Calculated properties

- GaB2As3 (1 0 0) surface (Imm2), 3.6 Å slab: DFT (PBE) specific surface energy 0.61 J/m2
- TiSSe (P-6m2), antimony dopant on a selenium site (Sb_Se), site fraction 1/8: DFT (LDA) (remark: doubtful: it includes the strain energy of another functional's geometry) substitution energy 1.10 eV
- AuGa, (001) film, about 10 Å thick: revPBE workfunction 4.13 eV
- CrCl3 (P3212), neutral Cl vacancy (site 2 of 3), 24-atom cell: rev-vdW-DF2 average outward relaxation of the first-neighbor shell around the defect 0.083 Å, displacement d_max of the most displaced host atom 0.172 Å
- MgCo6P4 (P-6m2): DFT (r2SCAN) V/N 11.1 Å³/atom [experimental value: volume = 11.62 Å³/atom (diffraction)]
- barium copper sulfide (BaCu2S2) (I4/mmm), (1 0 0) facet, 7.7 Å slab: rev-vdW-DF2 EA 3.50 eV
- Pt5NiGe3Si (Amm2), tin dopant on a germanium site (Sn_Ge) (7-fold site), site fraction 1/9: DFT (LDA) density of electronic states g(E) within roughly 0.4 eV on either side of the Fermi level 0.390 states/eV per atom
- copper cadmium titanium sulfide (Cu2CdTiS4) (I-42m), (1 0 0) facet, 5.4 Å slab: DFT (PBEsol) theoretical smallest direct gap 1.509 eV
- yttrium scandium aluminum nitride (YSc2AlN4) (R3m): MACE-MPA-0 (machine-learned potential) (remark: without LO-TO splitting) highest Γ-point phonon frequency 656 cm-1
- iridium cobalt silicide (IrCoSi4) (R-3m), (11-20) facet, 5.8 Å slab: DFT (PBEsol) mean nearest-neighbor separation 2.292 Å, height difference between the highest and lowest nuclei in the film 3.823 Å, smallest interatomic separation 2.235 Å
- scandium copper telluride (ScCuTe2) (P3m1): WC theoretical smallest direct gap 0.720 eV
- zinc telluride (ZnTe) (P6422), (10-10) facet, 13.5 Å slab: HSE06@PBE theoretical electronic band gap 1.44 eV [experimental value: bulk ZnTe (F-43m): band gap = 2.26 eV]